Q: What does DFT-PBEsol give for fcc Sn (+1.2% [111] uniaxial strain)?
A: The calculated bandgap is 0.00 eV.
Measurements on unstrained Sn (α, Fd-3m) find a band gap of 0.0 eV (300 K).

Q: What does HSE06@PBE give for ZnMgO2 [P-3m1, #164] (+1.2% [11-20] uniaxial strain)?
A: The calculated bandgap is 3.73 eV.
Experiment gives ZnMgO2 (alloy, P63mc) a band gap of 4.5 eV (film).

Task: estimate the DFT (LDA) result for Bi5SbSe2Te7 [P3m1] (remark: doubtful: the gap is so narrow that the bands may be crossed or inverted).
Answer: calculated bandgap 0.08 eV

Q: What does HSE06+D3(BJ) give for TaScO4 [Pnc2, #30] ([001] axis strained by +1.6%, remaining dimensions unchanged)?
A: The calculated bandgap is 5.24 eV.

Task: estimate the DFT-r2SCAN result for AgInOS [P3m1] (at 1 GPa).
Answer: calculated bandgap 0.00 eV

Task: estimate the DFT-r2SCAN result for Co4GePt [P-6m2] (on the lattice of Co4GeSi).
Answer: calculated bandgap 0.00 eV

Q: What does DFT (LDA) give for MgSiN2 [R3m, #160]?
A: The calculated bandgap is 1.66 eV.
In the lab, MgSiN2 (wurtzite-type superstructure, orthorhombic, Pna21) shows a band gap of 5.6 eV (powder, X-ray absorption and emission spectroscopy).

Task: estimate the HSE06@PBE result for Mo4S7Se [Pm, #6] ((001) biaxial strain, ε = -3%).
Answer: calculated bandgap 1.32 eV

Task: estimate the GW (G0W0@PBE) result for ZrHfO4 [I-4m2] (+3% biaxial strain in the (001) plane).
Answer: calculated bandgap 5.47 eV

Task: estimate the DFT-PBEsol result for GaIn3O6 [R3, #146] (ε_biax = +3% in the (0001) plane, all other strains zero).
Answer: calculated bandgap 0.61 eV

Q: What does DFT-HSE06 give for Ge5Si3 [P3m1, #156] (-2.4% [0001] uniaxial strain)?
A: The calculated bandgap is 0.68 eV.

Q: What does DFT-HSE06 give for PbP [C2/m, #12]?
A: The calculated bandgap is 0.00 eV.

Q: What does HSE06@PBE give for Li2TeO3 [C2/c] (-2.4% biaxial strain in the (001) plane)?
A: The calculated bandgap is 4.54 eV.

Task: estimate the DFT (LDA) result for Pb2ZrTiO6 [Pmm2] (-2.25% biaxial strain in the (100) plane, other dimensions held).
Answer: calculated bandgap 2.29 eV

Task: estimate the r²SCAN+D3(BJ) result for Al4PAs3 [Pmm2, #25] ((001) biaxial strain, ε = +0.75%).
Answer: calculated bandgap 1.71 eV

Task: estimate the rev-vdW-DF2 result for K2As2SnS6 [P-3, #147].
Answer: calculated bandgap 1.11 eV
As measured, it has a band gap of 1.89 eV (powder, diffuse reflectance).

Q: What does DFT-PBE give for GeSi3 [P-4m2, #115] (ε_biax = +3% in the (100) plane, all other strains zero)?
A: The calculated bandgap is 0.32 eV.

Q: What does r²SCANh give for GeSn2N4 [P21/m, #11] (+1.8% shear, axes [100] and [010])?
A: The calculated bandgap is 1.70 eV.

Task: estimate the DFT-PBEsol result for cubic CsGeI3.
Answer: calculated bandgap 0.29 eV
Experiment gives CsGeI3 (R3m) a band gap of 1.53 eV.

Q: What does DFT-HSE06 give for NbTaO5 [I4mm, #107]?
A: The calculated bandgap is 2.65 eV.

Task: estimate the PBEsol0 result for Sn2Ge2SSe3 [Pm, #6] (+2.4% [100] uniaxial strain) (remark: doubtful: the k-points may have missed a band edge, or a crossing of bands).
Answer: calculated bandgap 1.75 eV

Task: estimate the DFT-PBE result for MoTi4N5 [R-3m, #166] (ε_biax = +2% in the (0001) plane, all other strains zero).
Answer: calculated bandgap 0.00 eV

Task: estimate the DFT-PBE result for a two-dimensional structure of ReMo3S8 (under an in-plane biaxial strain of +1%).
Answer: calculated bandgap 0.00 eV

Task: estimate the HSE06@PBE result for a two-dimensional structure of NbBiS2Se2 (remark: doubtful: the step to a band edge, which was taken from another method's bands, may not hold here).
Answer: calculated bandgap 0.76 eV

Task: estimate the DFT-r2SCAN result for W2Ba3O8 [R-3m, #166].
Answer: calculated bandgap 0.00 eV

Q: What does HSE06@PBE give for ZnN2H4Te [P21, #4]?
A: The calculated bandgap is 3.23 eV.

Q: What does PBE0@PBE give for AgBF4 [Cmcm, #63]?
A: The calculated bandgap is 6.12 eV.

Task: estimate the GW (G0W0@PBE) result for Al2GaYN4 [P3m1, #156].
Answer: calculated bandgap 2.79 eV

Task: estimate the DFT (LDA) result for In2Co9Au [Cmmm, #65] (P = 6 GPa).
Answer: calculated bandgap 0.00 eV

Task: estimate the revPBE result for CdSnO2 [P4/nmm] (at 3 GPa).
Answer: calculated bandgap 1.02 eV

Q: What does DFT (LDA) give for O2-LiCoO2 [P63mc] (-2.25% biaxial strain in the (0001) plane)?
A: The calculated bandgap is 0.87 eV.

Task: estimate the rVV10 result for Pd5Ca [P6/mmm, #191].
Answer: calculated bandgap 0.00 eV